Simulation summary

Ta2TiMoS8 [Pmm2], -0.5% (010) biaxial strain by r²SCAN+D3(BJ) → lattice constant a 3.256 Å, lattice constant b 12.20 Å, lattice constant c 5.701 Å, density 5.589 g/cm³, mean distance to the nearest neighbour 2.430 Å, shortest distance from Ta to its first shell of neighbours 2.447 Å
ordered Hf0.5Zr0.5As2 [Pmn21] by DFT-LDA → lattice constant a 3.639 Å, lattice constant b 6.714 Å, lattice constant c 8.901 Å, density 8.697 g/cm³, mean distance to the nearest neighbour 2.683 Å, shortest distance from Zr to its first shell of neighbours 2.724 Å
TaMoS4 [P-6m2] by PBE+D3(BJ) → lattice constant a 3.228 Å, lattice constant c 11.99 Å, density 6.216 g/cm³, mean distance to the nearest neighbour 2.434 Å, shortest distance from Ta to its first shell of neighbours 2.452 Å, longest distance from Ta to its first shell of neighbours 2.452 Å
HfSi2N4 [Pm] by DFT-LDA → lattice constant a 7.688 Å, lattice constant b 3.044 Å, lattice constant c 7.766 Å, density 5.825 g/cm³, mean distance to the nearest neighbour 1.779 Å, β of the conventional cell 114.2 °
Tb2Co15Ga2C3 [R-3m] by DFT (PBE) → lattice constant a 8.589 Å, lattice constant c 12.33 Å
Ti3Cr2N5 [C2/m], -0.8% (010) biaxial strain by DFT (PBEsol) → lattice constant a 9.166 Å, lattice constant b 4.183 Å, lattice constant c 6.481 Å, density 5.967 g/cm³, mean distance to the nearest neighbour 2.033 Å, shortest distance from Ti to its first shell of neighbours 2.029 Å
fluorite-type Al2Cu [Fm-3m], -0.5% biaxial strain in the (111) plane by DFT (PBEsol) → lattice constant a 5.718 Å, density 4.175 g/cm³, mean distance to the nearest neighbour 2.473 Å, shortest distance from Cu to its first shell of neighbours 2.473 Å, longest distance from Cu to its first shell of neighbours 2.484 Å, strain normal to the (111) plane 0.369 % [experiment: unstrained Al2Cu (θ, I4/mcm): density = 4.36 g/cm³]
LaEuP2O8 [I-4m2], -1% (110) biaxial strain by DFT (PBEsol) → lattice constant a 7.138 Å, lattice constant c 6.153 Å, density 5.095 g/cm³, mean distance to the nearest neighbour 1.694 Å, shortest distance from O to its first shell of neighbours 1.548 Å, longest distance from O to its first shell of neighbours 1.552 Å
Sn3GeSi2N8 [Pm], -1.5% biaxial strain in the (001) plane by DFT (PBEsol) → lattice constant a 8.048 Å, lattice constant b 3.126 Å, lattice constant c 8.316 Å, density 5.329 g/cm³, mean distance to the nearest neighbour 1.830 Å, shortest distance from Sn to its first shell of neighbours 1.980 Å
LaZn5 [P6/mmm] by DFT (PBEsol) → lattice constant a 5.353 Å, lattice constant c 4.195 Å, density 7.429 g/cm³, mean distance to the nearest neighbour 2.686 Å [experiment: a = 5.427, c = 4.225 Å (CaCu5 type)]
Y2TaNbO8 [P2], +3% uniaxial strain along [010] by DFT (PBE) → lattice constant a 5.114 Å, lattice constant b 5.673 Å, lattice constant c 5.300 Å, density 6.290 g/cm³, mean distance to the nearest neighbour 1.983 Å, shortest distance from Nb to its first shell of neighbours 1.866 Å
Sc2Ni17C3 [R-3m] by DFT (PBE) → lattice constant a 8.385 Å, lattice constant c 12.31 Å
orthorhombic germanium selenide by rev-vdW-DF2 → lattice constant a 11.07 Å, lattice constant b 3.898 Å, lattice constant c 4.374 Å, density 5.334 g/cm³, mean distance to the nearest neighbour 2.585 Å [experiment: a = 10.842, b = 3.839, c = 4.395 Å (295 K, powder XRD, on the paper's own axes), density = 5.52 g/cm³ (orthorhombic)]
Ga6N5P [Cm], +3% biaxial strain in the (001) plane by DFT (PBE) → lattice constant a 12.71 Å, lattice constant b 3.430 Å, lattice constant c 7.792 Å, density 5.287 g/cm³, mean distance to the nearest neighbour 2.023 Å, shortest distance from N to its first shell of neighbours 1.980 Å
Y3AlAs4 [P3m1], at 8 GPa by DFT (PBE) (remark: doubtful: the cell's symmetry or starting geometry may have kept it from a lower structure) → lattice constant a 4.647 Å, lattice constant c 11.02 Å, density 4.782 g/cm³, mean distance to the nearest neighbour 2.672 Å, mean distance from the Al site to its 5 nearest neighbours 2.671 Å
GST (Ge2Sb2Te5) [Cm], -2% (001) biaxial strain by DFT (PBEsol) → lattice constant a 13.08 Å, lattice constant b 5.890 Å, lattice constant c 9.327 Å, density 6.535 g/cm³, mean distance to the nearest neighbour 2.844 Å, shortest distance from Ge to its first shell of neighbours 2.744 Å [experiment: unstrained Ge2Sb2Te5 (trigonal, P-3m1): density = 6.441 g/cm³ (X-ray density)]
HfSnO4 [P-4m2] by DFT (PBE) → lattice constant a 3.598 Å, lattice constant c 5.396 Å, density 8.585 g/cm³, mean distance to the nearest neighbour 2.054 Å
ordered Zr0.5Ti0.5Si0.5Ge0.5 [Pm] by DFT (PBEsol) → lattice constant a 5.199 Å, lattice constant b 3.724 Å, lattice constant c 13.61 Å, density 6.045 g/cm³, mean distance to the nearest neighbour 2.561 Å, β of the conventional cell 90.14 °
GdScO3 [Pnma], -1% biaxial strain in the (001) plane by DFT (PBE) → lattice constant a 5.726 Å, lattice constant b 7.945 Å, lattice constant c 5.561 Å, density 6.570 g/cm³, mean distance to the nearest neighbour 2.138 Å, shortest distance from Sc to its first shell of neighbours 2.098 Å [experiment: GdScO3 (orthorhombic perovskite, Pnma): a = 5.745, b = 7.931, c = 5.481 Å (Pnma setting, powder X-ray diffraction, on the paper's own axes); unstrained GdScO3 (perovskite, Pnma): density = 6.638 g/cm³ (from unit-cell volume)]
chromium sulfide bromide (CrSBr), sheet, in-plane uniaxial ε = -2.4%, ⊥ shortest lattice translation by r2SCAN meta-GGA → lattice constant a 3.544 Å, lattice constant b 4.638 Å, mean distance to the nearest neighbour 2.415 Å, height between the outermost atoms 5.644 Å, shortest distance from Cr to its first shell of neighbours 2.365 Å, longest distance from Cr to its first shell of neighbours 2.513 Å
Co6HfZr2Si6 [C2/m], -0.75% uniaxial strain parallel to [100] by DFT (PBE) → lattice constant a 10.27 Å, lattice constant b 3.746 Å, lattice constant c 11.22 Å, density 7.279 g/cm³, mean distance to the nearest neighbour 2.366 Å, shortest distance from Si to its first shell of neighbours 2.234 Å
tetragonal molybdenum dioxide, +2.4% uniaxial strain parallel to [001] by DFT (PBE) → lattice constant a 4.629 Å, lattice constant c 3.273 Å, density 6.058 g/cm³, mean distance to the nearest neighbour 2.007 Å, shortest distance from Mo to its first shell of neighbours 2.007 Å, longest distance from Mo to its first shell of neighbours 2.069 Å [experiment: unstrained MoO2 (P42/mnm): a = 4.847, c = 2.814 Å (diffraction); unstrained MoO2 (distorted rutile, P21/c): density = 6.47 g/cm³]
Mo2CoS4 [C2/m], +1% (010) biaxial strain by DFT (PBE) → lattice constant a 12.51 Å, lattice constant b 3.184 Å, lattice constant c 5.979 Å, density 5.820 g/cm³, mean distance to the nearest neighbour 2.344 Å, shortest distance from Co to its first shell of neighbours 2.331 Å [experiment: Mo2CoS4 (C2/m): a = 13.091, b = 3.277, c = 5.897 Å (diffraction, on the paper's own axes)]
rock-salt tin monoselenide [Fm-3m] by r2SCAN meta-GGA → lattice constant a 6.008 Å, density 6.054 g/cm³, mean distance to the nearest neighbour 3.004 Å [experiment: a = 6.02 Å (diffraction); SnSe (Pnma): density = 6.179 g/cm³ (273 K)]